Simulation summary

| crystal | symmetry | system | lab value | theory | result |
|---|---|---|---|---|---|
| In<sub>2</sub>Ga<sub>3</sub>AlAs<sub>6</sub> | P-4m2 | - | - | DD-RSH-CAM | calculated smallest direct gap 1.046 eV |
| Mg<sub>4</sub>Te<sub>3</sub>O | P-43m | - | - | HSE06 | calculated smallest direct gap 1.202 eV |
| LaAlPAs | Cm | - | - | GW (G0W0@r2SCAN) | calculated smallest direct gap 0.617 eV |
| alpha-PbO2-type titanium dioxide | - | - | TiO2 (anatase, I41/amd): smallest direct gap = 3.5 eV | rev-vdW-DF2 | calculated smallest direct gap 2.673 eV |
| Cu<sub>6</sub>TaVTe<sub>8</sub> | P-4m2 | - | - | DD-r2SCANH | calculated smallest direct gap 1.580 eV |
| Sr<sub>2</sub>Ge<sub>4</sub>Te<sub>5</sub>S | C2/m | - | - | HSE06 | calculated smallest direct gap 1.280 eV |
| K<sub>2</sub>LiGaF<sub>6</sub> | Fm-3m | - | - | MS2 | calculated smallest direct gap 7.053 eV |
| In<sub>3</sub>GaAlN<sub>5</sub> | R3m | (10-10)-plane biaxial strain: +3%, cell clamped out of plane | - | GW (G0W0@HSE06) | calculated smallest direct gap 0.868 eV |
| CuHg<sub>2</sub>AlSe<sub>4</sub> | I-4 | - | - | GW (G0W0@HSE06) | calculated smallest direct gap 0.652 eV |
| InAl2SbAs2 | Cm | - | - | GGA-PBEsol | calculated smallest direct gap 0.732 eV |
| Ba<sub>2</sub>In<sub>2</sub>O<sub>5</sub> (barium indate) | C2/m | - | Ba2In2O5 (Ima2): optical gap = 2.94 eV (at an unstated temperature, by diffuse reflectance spectroscopy, on a polycrystal) | r2SCAN+D3(BJ)-ATM | calculated smallest direct gap 2.375 eV |
| AuGaTe<sub>2</sub> | I-42d | - | - | HSE06 | calculated smallest direct gap 0.266 eV |
| CsCdYF<sub>6</sub> | P312 | - | - | optB88-vdW | calculated smallest direct gap 5.050 eV |
| Sn<sub>2</sub>PbSiO<sub>8</sub> | Imm2 | in the unit cell of Sn<sub>2</sub>GeSiO<sub>8</sub> | - | GW (G0W0@r2SCAN) | calculated smallest direct gap 3.329 eV |
| AgAlSiTe<sub>4</sub> | I-4 | - | - | HSE06 | calculated smallest direct gap 2.416 eV |
| In<sub>4</sub>P<sub>3</sub>As | P3m1 | - | - | HISS | calculated smallest direct gap 1.410 eV |
| RbNaMgO<sub>2</sub> | C2/c | 15 GPa | - | GGA-PBEsol | calculated smallest direct gap 3.705 eV |
| GeBi<sub>2</sub>Te<sub>4</sub> | R-3m | uniaxial [0001] strain of -1.5% | unstrained GeBi2Te4 (R-3m): band gap = 0.23 eV | rVV10 | calculated smallest direct gap 0.437 eV |
| Ti<sub>3</sub>GeO<sub>8</sub> | P-4m2 | - | - | AM05 | calculated smallest direct gap 2.294 eV |
| Mg<sub>2</sub>CdZnSe<sub>4</sub> | Cm | (001)-plane biaxial strain: +0.8% | - | rMGGAC | calculated smallest direct gap 2.946 eV |
| CaCuTeF | P4/nmm | - | - | HSE06 | calculated smallest direct gap 2.665 eV |
| GeSi<sub>3</sub> | P-4m2 | uniaxial [100] strain of +1.6% | - | r2SCANh | calculated smallest direct gap 1.062 eV |
| Al<sub>3</sub>PAsSb | C222 | - | - | GGA-PBEsol | calculated smallest direct gap 0.996 eV |
| Ba<sub>2</sub>Zn<sub>2</sub>Sb<sub>2</sub>O | P6<sub>3</sub>/mmc | in the unit cell of Sr<sub>2</sub>Zn<sub>2</sub>Sb<sub>2</sub>O | - | HSE06 | calculated smallest direct gap 1.571 eV |
| Ge<sub>7</sub>Si<sub>3</sub> | R3m | - | - | HSEsol | calculated smallest direct gap 1.269 eV; hole mass (harmonic mean over directions) 0.140 m_e |
| Ga<sub>5</sub>AgS<sub>8</sub> | F-43m | in the unit cell of Sc<sub>5</sub>AgS<sub>8</sub> | - | HSE06 | calculated smallest direct gap 0.636 eV |
| SnBr<sub>2</sub> (tin(II) bromide) | C2/m | uniaxial [100] strain of -1.5% | unstrained SnBr2 (Pnma): band gap = 3.4 eV | HSE06 | calculated smallest direct gap 2.770 eV |
| Mg<sub>2</sub>Hg<sub>2</sub>Se<sub>3</sub>Te | P3m1 | (0001)-plane biaxial strain: -1% | - | HSEsol | calculated smallest direct gap 0.798 eV; energy relative to the unstrained cell 1.163 meV/atom; mean in-plane stress, positive in tension -0.844 GPa |
| Rb<sub>2</sub>NaAgTiS<sub>4</sub> | C222 | - | - | GGA-PBEsol | calculated smallest direct gap 1.740 eV |
| NaYIn<sub>2</sub>Br<sub>6</sub> | R3 | - | - | HSE06 | calculated smallest direct gap 4.337 eV |
| Sc<sub>5</sub>AlN<sub>6</sub> | P-3m1 | - | - | MN15-L | calculated smallest direct gap 1.779 eV |
| HfO<sub>2</sub> (hafnium oxide) | Pca2<sub>1</sub> | - | HfO2 (phase not stated): smallest direct gap = 5.9 eV | r2SCAN0 | calculated smallest direct gap 7.385 eV |